Crystal & Space group & System & Method & Result & observed \\
\hline
Na & Im-3m & - & r2SCAN+D3(BJ)-ATM & density of electronic states g(E) within roughly 0.2 eV on either side of the Fermi level 0.433 states/eV per atom; average electron speed at the Fermi level 11.29 10⁵ m/s; direction-averaged Drude plasma frequency 6.220 eV; ρ × λ (directional average) 13.92 10⁻¹⁶ Ω m² & plasma energy 5.7 eV (by fitting optical data) \\
Nb3Ag2 & I4/mmm & - & HSE06 & density of electronic states g(E) within roughly 0.2 eV on either side of the Fermi level 0.545 states/eV per atom; G$_{VRH}$ 58.28 GPa; VRH-averaged elastic modulus E 154.7 GPa; C11 222.7 GPa; C12 135.7 GPa; C13 106.5 GPa & - \\
IrNiIn$_4$ & No. 123 & - & HISS & density of electronic states g(E) within roughly 0.2 eV on either side of the Fermi level 0.364 states/eV per atom & - \\
ScNbGa & No. 129 & - & LDA & density of electronic states g(E) within roughly 0.2 eV on either side of the Fermi level 0.650 states/eV per atom & - \\
Y2AlSi2 & Immm & - & AM05 & density of electronic states g(E) within roughly 0.2 eV on either side of the Fermi level 0.476 states/eV per atom & - \\
Ru$_3$AlNi$_2$ & No. 156 & - & HISS & density of electronic states g(E) within roughly 0.2 eV on either side of the Fermi level 0.421 states/eV per atom & - \\
Ag4SnSb & P4/mmm & +1.5% biaxial strain in the (110) plane, other dimensions held & OFR2 & density of electronic states g(E) within roughly 0.2 eV on either side of the Fermi level 0.348 states/eV per atom; strain energy E$_s$ 4.968 meV atom⁻¹; average in-plane stress (σ$_{xx}$ + σ$_{yy}$)/2 (tensile > 0) 2.664 GPa & - \\
SrCu$_4$As$_2$ & No. 166 & - & WC & density of electronic states g(E) within roughly 0.2 eV on either side of the Fermi level 0.243 states/eV per atom & - \\
HfPtNiGa & No. 187 & - & r2SCAN & density of electronic states g(E) within roughly 0.2 eV on either side of the Fermi level 0.467 states/eV per atom & - \\
Gd3AlC & Pm-3m & - & HSEsol & density of electronic states g(E) within roughly 0.2 eV on either side of the Fermi level 0.341 states/eV per atom; DOS spin polarization near E$_F$ -31.84 %; largest local magnetic moment (spin contribution) 7.020 μ_B & - \\
GaH$_3$ & No. 71 & - & N12 & density of electronic states g(E) within roughly 0.2 eV on either side of the Fermi level 0.145 states/eV per atom & - \\
MgPtPdSn & No. 216 & lattice parameters set to MgPtPdAl values & HSEsol & density of electronic states g(E) within roughly 0.2 eV on either side of the Fermi level 0.254 states/eV per atom; average electron speed at the Fermi level 12.67 10⁵ m/s & - \\
GdAgO & P4/nmm & - & PBEsol & density of electronic states g(E) within roughly 0.2 eV on either side of the Fermi level 0.150 states/eV per atom; DOS spin polarization near E$_F$ -15.94 %; G$_{VRH}$ 30.01 GPa; VRH-averaged elastic modulus E 79.36 GPa; C11 128.5 GPa; C12 63.21 GPa & - \\
VGa & Cmcm & -0.75% biaxial strain in the (001) plane & r2SCAN & density of electronic states g(E) within roughly 0.2 eV on either side of the Fermi level 0.456 states/eV per atom; average electron speed at the Fermi level 2.998 10⁵ m/s; strain energy E$_s$ 1.085 meV atom⁻¹; average in-plane stress (σ$_{xx}$ + σ$_{yy}$)/2 (tensile > 0) -1.756 GPa & - \\
IrCu & No. 129 & - & HSE06 & density of electronic states g(E) within roughly 0.2 eV on either side of the Fermi level 0.413 states/eV per atom; average electron speed at the Fermi level 4.642 10⁵ m/s & - \\
B19 MoRh & - & applied [100]–[001] shear of +3% & HSE06 & density of electronic states g(E) within roughly 0.2 eV on either side of the Fermi level 0.563 states/eV per atom; average electron speed at the Fermi level 6.431 10⁵ m/s; strain energy E$_s$ -1.025 meV atom⁻¹; shearing stress 2.389 GPa & - \\
YAuSi & P-6m2 & - & HSE06 & density of electronic states g(E) within roughly 0.2 eV on either side of the Fermi level 0.366 states/eV per atom; average electron speed at the Fermi level 7.467 10⁵ m/s & - \\
Sn$_2$PbSi & No. 5 & lattice parameters set to Sn$_2$GeSi values & r2SCAN & density of electronic states g(E) within roughly 0.2 eV on either side of the Fermi level 0.024 states/eV per atom & - \\
V8Pt & I4/mmm & - & vdW-DF-C09 & density of electronic states g(E) within roughly 0.2 eV on either side of the Fermi level 1.017 states/eV per atom & - \\
HfIrGe & No. 187 & - & optB88-vdW & density of electronic states g(E) within roughly 0.2 eV on either side of the Fermi level 0.666 states/eV per atom; average electron speed at the Fermi level 4.206 10⁵ m/s & - \\
HfZrCo$_2$Zn & No. 44 & under uniaxial strain of +2.25% in the [010] direction & HSE12s & density of electronic states g(E) within roughly 0.2 eV on either side of the Fermi level 0.586 states/eV per atom; strain energy E$_s$ 4.729 meV atom⁻¹; stress along the uniaxial loading direction (positive for tension) 4.288 GPa & - \\
LiMgCuSn & F-43m & - & revTPSS & density of electronic states g(E) within roughly 0.2 eV on either side of the Fermi level 0.176 states/eV per atom; average electron speed at the Fermi level 8.204 10⁵ m/s & - \\
Sr2MnO3 & Immm & +1% uniaxial strain along [010], other dimensions held & PBEsol & density of electronic states g(E) within roughly 0.2 eV on either side of the Fermi level 0.189 states/eV per atom; DOS spin polarization near E$_F$ -22.08 %; largest local magnetic moment (spin contribution) 2.794 μ_B; strain energy E$_s$ 1.075 meV atom⁻¹; stress along the uniaxial loading direction (positive for tension) 2.171 GPa & - \\
Ba2Cu3S5 & Cmmm & +2% biaxial strain in the (001) plane & WC & density of electronic states g(E) within roughly 0.2 eV on either side of the Fermi level 0.437 states/eV per atom; strain energy E$_s$ 10.07 meV atom⁻¹; average in-plane stress (σ$_{xx}$ + σ$_{yy}$)/2 (tensile > 0) 3.334 GPa & - \\